First-principles data

Ag₅Pb₂O₆ in P-31m; revPBE; D(E) averaged from about 0.4 eV below to about 0.4 eV above EF: 0.114 states/eV per atom
TaNb₆C₇ in R-3m; vdW-DF-C09; D(E) averaged from about 0.4 eV below to about 0.4 eV above EF: 0.371 states/eV per atom
Ge₃BiGaTe₆ in R3m, +2.4% (0001) biaxial strain; r2SCAN (remark: doubtful: the average over energy may be far from the value at the Fermi level itself, and can even change the other way); D(E) averaged from about 0.4 eV below to about 0.4 eV above EF: 0.340 states/eV per atom
Sr₃Fe₂O₅Br₂ in I4/mmm, +1.5% [001] uniaxial strain; PBE+D3(BJ); D(E) averaged from about 0.4 eV below to about 0.4 eV above EF: 0.337 states/eV per atom; spin polarisation near the Fermi level: -26.16 %; highest spin magnetic moment among all atomic sites: 3.270 μB; energy relative to the unstrained structure: 0.226 meV atom⁻¹; uniaxial normal stress (compression negative): 0.452 GPa; vs observed: unstrained Sr3Fe2O5Br2 (I4/mmm): ordered moment 4.08 μB (for Fe, 4 K, neutron powder diffraction)
Cr₂WHfN₄ in P3m1, same cell size and shape as Cr₂WMoN₄; PBEsol (remark: doubtful); D(E) averaged from about 0.4 eV below to about 0.4 eV above EF: 0.488 states/eV per atom
Si₈C₅Ge₃ in Pm, under 10 GPa pressure; TPSS; D(E) averaged from about 0.4 eV below to about 0.4 eV above EF: 0.177 states/eV per atom
murdochite-type Ni6MnO8 in Fm-3m, -1% uniaxial strain along [110]; PBE (remark: not the ground state); D(E) averaged from about 0.4 eV below to about 0.4 eV above EF: 0.484 states/eV per atom; spin polarisation near the Fermi level: -13.06 %; highest spin magnetic moment among all atomic sites: 2.736 μB; energy relative to the unstrained structure: 0.474 meV atom⁻¹; uniaxial normal stress (compression negative): -1.354 GPa
NbZrGe₂O₈ in P-4m2, under 1.5 GPa pressure; PBEsol (remark: doubtful); D(E) averaged from about 0.4 eV below to about 0.4 eV above EF: 0.174 states/eV per atom